Computed values

Calculations on Na3Mg2RhO6 (C2/m, #12) with r²SCAN with spin–orbit coupling yield a Rh orbital moment for magnetization along [1 0 0.95] of 0.123 μB. Calculations on CsIrPbH6 (P3m1, #156) with r2SCAN meta-GGA yield an abs(C_Q) for Ir of 158 MHz, a highest ν_NQR(Ir) of 79.0 MHz, a V_zz at the Pb nucleus of 3.87 ×10²¹ V/m² and a (V_xx − V_yy)/V_zz at the Pb site of 0.00. Calculations on W vacancy in La2W2O9 (P-1) (site 2i at 0.22 0.94 0.27, in the growth that favours it most) with r²SCAN with HSE06 band edges yield a defect formation energy at the valence band maximum (q = -6) of 21.33 eV. Calculations on HfZrCo2Ir2Zn2 (P-4m2) with r2SCAN meta-GGA yield a (V_xx − V_yy)/V_zz at the Hf site of 0.09. With r²SCAN with spin–orbit coupling, we obtain for Zr6MnCu (I4/mmm, #139) an orbital moment per Mn atom (M ∥ c) of 0.009 μB and an orbital moment of Mn for a-axis magnetisation of -0.010 μB. With r2SCAN meta-GGA, we obtain for Y2Co3Ga (P6_3/mmc, #194) a spin-wave stiffness constant D of 609 meV Å² and an exchange stiffness of 9.7 pJ/m. With r2SCAN meta-GGA, we obtain for a neutral Sn vacancy in In4Sn3O12 (P1) (site 1a at 0.79 0.37 0.72, Sn-rich) an E_f of 9.28 eV. Calculations on a sulfur substitutional on oxygen (S_{O}) in Te3SeO8 (P-1, #2) (2i site, fractional coordinates 0.32, 0.36, 0.07, growth regime where this defect forms most readily) with r²SCAN+rVV10 with HSE06 band edges (remark: further charges may be stable) yield a defect formation energy at the valence band maximum (q = +3) of -0.19 eV. With revTPSS, we obtain for skutterudite rhodium triantimonide an average volume per atom of 24.8 Å³/atom. Experimentally, it has a volume of 24.59 Å³/atom (diffraction). With r2SCAN meta-GGA, we obtain for amorphous Co59Fe28Y13 (remark: a learned potential made the glass; the density missed its lab check) a mean coordination by solid-angle shells of 12.380 and a mean bond length by solid-angle shells of 2.67 Å. With r²SCAN with spin–orbit coupling, we obtain for Na2RuO3 (C2/c) a magnetic anisotropy energy density of 0.79 MJ/m³ and a magnetocrystalline energy of 0.33 meV per magnetic atom. With r²SCAN shifted to the HSE06 gap, we obtain for RbPdCr2O8 (P-3, #147) an α_dir(589 nm) of 11 per μm and a theoretical maximum power conversion efficiency of a 0.5 μm thick solar cell from direct absorption of 22.1 %. With r²SCAN with HSE06 band edges, we obtain for a niobium substitutional on titanium (Nb_{Ti}) in Ca3Ti2O7 (Cmc2_1, #36) (Δμ at the growth limit of lowest defect ΔH_f) (remark: further charges may be stable) an energy of defect formation with the Fermi level at the gap centre of -1.62 eV. With r2SCAN meta-GGA, we obtain for Mg2Ir2Zn (P4/mbm, #127) an abs(C_Q) for Ir of 190 MHz and a highest ν_NQR(Ir) of 97.4 MHz. With r2SCAN meta-GGA, we obtain for amorphous Ni0.61Al0.25Nb0.09Ta0.05 (remark: a learned potential made the glass; the density missed its lab check) a Young's modulus of 118.709 GPa, a mean coordination by solid-angle shells of 12.180 and a mean bond length by solid-angle shells of 2.59 Å. With r2SCAN meta-GGA, we obtain for SrCa2Ga2 (C2/m, #12) an abs(C_Q) for Ca of 3.46 MHz, a highest ν_NQR(Ca) of 0.731 MHz, a V_zz at the Ga nucleus of 4.22 ×10²¹ V/m², a (V_xx − V_yy)/V_zz at the Ga site of 0.56, an abs(C_Q) for Ga of 17.4 MHz and a highest ν_NQR(Ga) of 9.17 MHz. With DD-RSH-CAM, we obtain for a selenium vacancy (V_{Se}) in Tl2HfSe3 (P2_1/m, #11) (site multiplicity 2, Wyckoff letter e, coordinates 0.13 0.25 0.69) (remark: further charges may be stable) a (2+/1+) thermodynamic transition level above the valence band edge of 0.56 eV, a (2+/1+) thermodynamic transition level below the conduction band edge of 0.53 eV, a (1+/0) thermodynamic transition level above the valence band edge of 0.77 eV and a (1+/0) thermodynamic transition level below the conduction band edge of 0.32 eV. With r²SCAN with HSE06 band edges, we obtain for a tungsten substitutional on yttrium (W_{Y}) in yttrium aluminum garnet (Y3Al5O12) a ZPL position for electron capture by a center of charge +2 of 3.20 eV, a d_FC (electron capture, initial charge state +2) of 1.20 eV, a mean phonon energy ħω for electron capture at q = +2 of 69 meV, a HR factor S, lower limit (e⁻ capture, charge state +2) of 17.5, a classical CC-diagram barrier to nonradiative electron trapping by a defect of charge +2 of 0.83 eV and a photoluminescence peak energy for radiative recombination of a conduction-band electron with the defect in charge state +2 of 1.99 eV. With r2SCAN meta-GGA, we obtain for a neutral selenium vacancy (V_{Se}) in TeSeO4 (Cc, #9) (Se-rich limit) an energy of formation with atoms fixed at their unrelaxed positions of 8.13 eV and a change in total magnetic moment of 2 μB. With r²SCAN with spin–orbit coupling, we obtain for MgNiRh4Ga2 (P4/mmm, #123) a magnetic anisotropy energy density of -0.17 MJ/m³ and a magnetocrystalline energy of -0.12 meV per magnetic atom. With r2SCAN meta-GGA, we obtain for LaAu4Ge2 (P4_2/mnm, #136) a V_zz at the Au nucleus of 3.65 ×10²¹ V/m² and a (V_xx − V_yy)/V_zz at the Au site of 0.95. With r²SCAN with spin–orbit coupling, we obtain for Ti6CoNi5 (C2/m, #12) a Co orbital moment for magnetization along [0.12 0 1] of 0.048 μB. With r2SCAN meta-GGA, we obtain for Nb3Au (P4/mmm, #123) a V_zz at the Au nucleus of -18.2 ×10²¹ V/m², a (V_xx − V_yy)/V_zz at the Au site of 0.00, an abs(C_Q) for Au of 241 MHz and a highest ν_NQR(Au) of 121 MHz. Calculations on S vacancy in AgIn2AsS2 (I-4m2) with DD-RSH-CAM yield a (2+/0) thermodynamic transition level above the valence band edge of 0.46 eV and a (2+/0) thermodynamic transition level below the conduction band edge of 0.53 eV. With r2SCAN meta-GGA, we obtain for ScPt4Zn3 (I4/mmm) a V_zz at the Pt nucleus of 16.8 ×10²¹ V/m² and a (V_xx − V_yy)/V_zz at the Pt site of 0.06. Calculations on RaF4 (R-3m) with r²SCAN shifted to the HSE06 gap yield an optical constant n at 589 nm of 2.32, a Δn(589 nm) of 2.389 and an Abbe value of 3.7. Calculations on a BaZnOS (010)/KBiS2 (10-14) heterostructure with r²SCAN+rVV10 with HSE06 band edges (remark: this method missed its lab check) yield a conduction band step from KBiS2 to BaZnOS of 1.28 eV. Calculations on Mg3Au (P-3c1) with r2SCAN meta-GGA yield a spectral width of the hyperbolic regime of 0.00 eV. Calculations on Sc4CoCu2Zn (R-3m) with r²SCAN with spin–orbit coupling yield a magnetic anisotropy energy density of 0.0041 MJ/m³ and a magnetocrystalline energy of 0.0035 meV per magnetic atom. With r2SCAN meta-GGA, we obtain for wurtzite-derived Zn2PN3 a n (E ∥ a) of 2.239 and a refractive index for light polarized along the b axis of 2.237. Calculations on CaFeSi3 (I4mm, #107) with r2SCAN meta-GGA yield a Weiss constant θ of 8.0 K. Calculations on HfZrAu6 (C2/m, #12) with r2SCAN meta-GGA yield a (V_xx − V_yy)/V_zz at the Hf site of 0.20.